Calculated properties

GFN1-xTB (tight binding) predicts that GaAl<sub>2</sub>As<sub>3</sub> (Imm2) ((001) biaxial strain, ε = +2%) has a volume of 23 Å3/atom. r²SCAN gives a freestanding sheet of WSTe (ε<sub>biax</sub> = +0.5% in plane) (remark: doubtful) an electron affinity of 3.2 eV. SCAN gives Mg<sub>2</sub>Hg<sub>3</sub>STe<sub>4</sub> (Cm) (remark: doubtful: it includes the strain energy of another functional's geometry) an E<sub>f</sub> of -0.5 eV atom⁻¹. GGA-PBE predicts that GaAl<sub>4</sub>BN<sub>6</sub> (Cm) (at 3 GPa) has a directionally averaged hole effective mass (harmonic mean) of 0.807 mₑ. GGA-PBE gives a freestanding sheet of InSbSeTe<sub>2</sub> (ε<sub>biax</sub> = +6% in plane) (remark: doubtful) an ionization potential of 5.6 eV. GGA-PBE predicts that HfZrO<sub>4</sub> (P-4m2) (uniaxial [001] strain of +2.4%, laterally clamped) has a calculated VBM–CBM gap of 4.3 eV. PET-OMat-S (machine-learned potential) predicts that HfCoSi (F-43m) ((110) biaxial strain, ε = -0.75%) has a strain-induced change in total energy of 1.315 meV atom⁻¹ and an avg. in-plane stress (+ = tension) of -1.720 GPa. GFN1-xTB (tight binding) predicts that SnGeSi<sub>4</sub>N<sub>8</sub> (Pm) ((001) biaxial strain, ε = -3%) (remark: doubtful) has a directionally averaged hole effective mass (harmonic mean) of 4.348 mₑ. r²SCAN gives AgSbSe2 (P4/mmm) (+1.5% uniaxial strain along [110]) an a-axis lattice constant of 4.113 Å, a c-axis length of 5.607 Å, a calculated density of 6.786 g/cc, an average nearest-neighbor distance of 2.804 Å, a shortest Ag–neighbor distance in the first coordination shell of 2.804 Å and a longest center-to-vertex distance in the Ag coordination polyhedron of 2.935 Å. Experiment gives unstrained AgSbSe2 (halite, Fm-3m) a density of 6.6 g/cm³. rVV10 gives Mn<sub>2</sub>SSe (P4mm) ((001) biaxial strain, ε = +1.5%) a maximum local spin moment of 3.440 μ_B, a strain-induced change in total energy of 1.949 meV atom⁻¹ and an avg. in-plane stress (+ = tension) of 0.979 GPa. PBE+D3(BJ) predicts that GaAs has a G<sub>H</sub> of 42.37 GPa, a Young's modulus E in the Hill approximation of 105.1 GPa, a single-crystal elastic constant C11 of 106.3 GPa, a single-crystal elastic constant C12 of 48.01 GPa and a single-crystal elastic constant C44 of 54.43 GPa. Experimentally, GaAs (F-43m) has a shear modulus of 46.6 GPa, a Young's modulus of 117 GPa, a C11 of 118.8 GPa (zinc blende), a C12 of 53.2 GPa (zincblende, single crystal, pure) and a C44 of 59.44 GPa (single crystal, 300 K). GGA-PBE predicts that Cu<sub>4</sub>CoPtNi<sub>2</sub> (P4mm) has a net spin moment of 0.3 μB per atom. GGA-PBE gives Ta<sub>2</sub>NbN<sub>3</sub> (P-62m) ((0001) biaxial strain, ε = -1.5%) an a-axis lattice constant of 5.037 Å, a c-axis length of 5.815 Å, a calculated density of 12.91 g/cc, an average nearest-neighbor distance of 2.217 Å, a shortest Ta–neighbor distance in the first coordination shell of 2.214 Å and a longest center-to-vertex distance in the Ta coordination polyhedron of 2.223 Å. GGA-PBEsol predicts that MgCd<sub>3</sub>S<sub>2</sub>Se<sub>2</sub> (P3m1) has an E<sub>f</sub> of -0.8 eV atom⁻¹. GGA-PBE predicts that willemite-II Si<sub>3</sub>N<sub>4</sub> (I-43d) has a volume of 10 Å3/atom. Measurements on Si3N4 (P63/m) find a volume of 10.42 Å³/atom (diffraction). vdW-DF-C09 predicts that FeB-type TiSi (Pnma) has a density of states within about 0.2 eV of the Fermi energy of 0.291 states/eV per atom. LDA predicts that ScCu (Pm-3m) (on the lattice of ScAg) has a bulk elastic modulus of 52 GPa. GGA-PBEsol gives TlTaS3 (Pnma) (+2.25% uniaxial strain along [100]) a volume of 22 Å3/atom. When unstrained TlTaS3 (Pnma) is measured, the volume is 22.97 Å³/atom (diffraction). r²SCAN predicts that Ba<sub>2</sub>ZrSnO<sub>6</sub> (P4/mmm) (at 8 GPa) has a volume of 14 Å3/atom. PBE+D3(BJ) predicts that Al8Te3Se3S2 (Pm) (on the lattice of Ga8Te3Se3S2) has an average nearest-neighbor distance of 2.453 Å and a mean bond length between the Al site and its 4 nearest neighbours of 2.519 Å. HSE predicts that Na2TiWO6 (R3) has a calculated VBM–CBM gap of 3.5 eV. GGA-PBE predicts that cubic Ca₂AuN (Fm-3m) (remark: doubtful: the gap is so narrow that the bands may be inverted) has a directionally averaged hole effective mass (harmonic mean) of 0.224 mₑ. GGA-PBEsol predicts that ErNi4Au (F-43m) has a density of states within about 0.2 eV of the Fermi energy of 2.100 states/eV per atom, a degree of spin polarisation around E<sub>F</sub> of -62.20 % and a maximum local spin moment of 2.664 μ_B. r²SCAN+D3(BJ) predicts that a freestanding sheet of AuGaSSe (lattice parameters set to InGaSSe values) has a density of states within about 0.2 eV of the Fermi energy of 0.565 states/eV per atom.